Calculated properties

Calculations on LiYRhBi (F-43m) with r²SCAN yield a mean atomic volume of 19.2 Å³ per atom.
With r²SCAN, we obtain for Ga2InN3 (P3m1) (-1.2% biaxial strain in the (0001) plane) a mean atomic volume of 12.6 Å³ per atom.
Calculations on C40 CrSi2 (P6222) with r²SCAN yield a mean atomic volume of 11.6 Å³ per atom. When it is measured, the volume is 12.02 Å³/atom (diffraction).
Calculations on Ta7Pt (I4/mmm) (-1.5% uniaxial strain along [100]) with HSE06 yield a mean atomic volume of 17.4 Å³ per atom.
Calculations on BiCaS2Br (C2/m) (+2% biaxial strain in the (010) plane) with MACE-MPA-0 (machine-learned potential) yield a mean atomic volume of 29.1 Å³ per atom.
With LAK, we obtain for Ir2CaSiGe (I4mm) (+2% biaxial strain in the (100) plane) a mean atomic volume of 18.1 Å³ per atom.
Calculations on SbPO4 (Cmcm) with r²SCAN yield a mean atomic volume of 13.9 Å³ per atom.
Calculations on HgMg3Se3Te (P3m1) (+2.4% biaxial strain in the (11-20) plane) with PBEsol+D3 yield a mean atomic volume of 28.1 Å³ per atom.
With OFR2, we obtain for Ir2RuW (Cmcm) a mean atomic volume of 14.2 Å³ per atom.
Calculations on NbO (Pm-3m) (+3% biaxial strain in the (110) plane) with LDA yield a mean atomic volume of 12.5 Å³ per atom. Experiment gives unstrained NbO (Pm-3m) a volume of 12.44 Å³/atom (diffraction).
With HSE12, we obtain for InTi4C2Se (P-6m2) a mean atomic volume of 13.9 Å³ per atom.
Calculations on CoPd5 (Cmmm) with EAM (force field) yield a mean atomic volume of 14.2 Å³ per atom.
With r²SCAN+D4, we obtain for Ga3InPAs3 (Amm2) a mean atomic volume of 23.2 Å³ per atom.
With HSEsol, we obtain for A15 IrMo3 a mean atomic volume of 14.8 Å³ per atom.
Calculations on TaCr2Mn (F-43m) (-1.2% biaxial strain in the (111) plane) with PET-OMat-S (machine-learned potential) yield a mean atomic volume of 12.8 Å³ per atom.
Calculations on Pt4LaSr (C2/m) with SG4 yield a mean atomic volume of 22.6 Å³ per atom.